Calculated properties

PBE+D3(BJ) predicts that a sheet of HgPSe3 [C2/c] (1 layer) has an ionization energy of 5.65 eV.
LDA predicts that the (11-20) surface of ferroelectric LiNbO3 [R3c] (10.4 Å film) has an ionization energy of 6.89 eV.
WC gives a (110) slab of CuCl (ca. 9 Å thick, outermost chlorine exchanged for iodine) an ionization energy of 4.47 eV.
AM05 gives a (101̄0) slab of moncheite (PtTe₂) (3.5 Å thick film) an ionization energy of 4.73 eV.
PBEsol predicts that a (110) slab of SiO₂ (film thickness ~12 Å) has an ionization energy of 7.81 eV.
HSE06@PBE predicts that a 2D sheet of BiSbTe₃ has an ionization energy of 5.29 eV.
PBE gives a sheet of Ge4H (with F for the outermost H) an ionization energy of 7.08 eV.
vdW-DF-cx predicts that the (111) surface of Cu2O [Pn-3m] (7.5 Å film) has an ionization energy of 5.02 eV. When the (111) surface of Cu2O (Pn-3m) is measured, the ionisation energy is 5.54 eV (cuprite, simple cubic, (111) face, 300 K, photoemission with 6 eV laser light).
MS2 predicts that a 2D sheet of 1T-PtSe₂ [P3̄m1] (layer number N = 1) has an ionization energy of 5.81 eV.
PBE gives the (11-20) surface of Sn2SSe [R-3m] (8.3 Å film) an ionization energy of 4.68 eV.
HSE06 gives a (1 0 0) slab of tetragonal ordered Zr₀.₅Hf₀.₅O₂ [I4̄m2] (4.0 Å thick film) an ionization energy of 8.44 eV.
PBEsol predicts that the (11-20) surface of Ga4PAs3 [R3m] (8.0 Å film) has an ionization energy of 5.01 eV.